Computed values

| crystal | space group | system | theory | remark | result | measured |
|---|---|---|---|---|---|---|
| InLiSe | C2/m | - | PBE | - | near-Fermi-level density of states (DOS, window half-width ≈ 0.4 eV) 0.154 states/eV per atom | - |
| YLaTaNbO8 | P2 | - | PBEsol | - | enthalpy of formation -3.31 eV atom⁻¹ | - |
| AgAl2Cu | P2/m, #10 | (001) biaxial strain, ε = +1.2% | rev-vdW-DF2 | - | total density of states (TDOS) at E_F 0.316 states/eV per atom; Fermi velocity averaged over the Fermi surface 9.125 10⁵ m/s; total energy per atom referenced to zero strain 1.705 meV atom⁻¹; mean in-plane stress σ_∥ (positive = tensile) 1.249 GPa | - |
| ordered In0.5Ga0.5S0.5Se0.5 | - | 2D sheet, isotropic in-plane strain of +1% | PBE0@PBE | doubtful | E_vac − E_VBM 6.79 eV | - |
| rutile F2Fe | P42/mnm, #136 | under uniaxial strain of +0.5% in the [001] direction | PBE | doubtful; without LO-TO splitting | highest-frequency Γ mode without LO–TO splitting 470 cm⁻¹ | unstrained F2Fe (P42/mnm): highest zone-centre phonon 494 cm⁻¹ (Raman) |
| ordered SrTi0.5Zr0.5O3 | P4/mmm, #123 | - | PBE | doubtful | conduction-band effective mass 0.70 m₀ | - |
| I2MgO6 | P21, #4 | +2.25% shear deformation between [010] and [001] | LDA | doubtful | hole effective mass (harmonic mean over directions) 2.160 m₀ | - |
| BiNaY | I4/mmm, #139 | (001) biaxial strain, ε = -1.5% | MACE-MPA-0 (machine-learned potential) | - | atomic volume 28.2 Å³/atom | - |
| GeSSe | - | 2D sheet, lattice parameters set to SnSSe values | HSEsol | doubtful | E_vac − E_VBM 7.18 eV | - |
| MgS | F-43m, #216 | - | PET-OMat-S+D3(BJ) (machine-learned potential) | - | atomic volume 22.2 Å³/atom | MgS (Fm-3m): volume 17.61 Å³/atom (diffraction) |
| LaYO3 | P3m1 | -1.5% biaxial strain in the (10-10) plane | SevenNet-l3i5+D3(BJ) (machine-learned potential) | without LO-TO splitting | highest-frequency Γ mode without LO–TO splitting 489 cm⁻¹ | - |
| rutile-type IrO2 | - | under uniaxial strain of -1% in the [001] direction | WC | - | near-Fermi-level density of states (DOS, window half-width ≈ 0.2 eV) 0.479 states/eV per atom | - |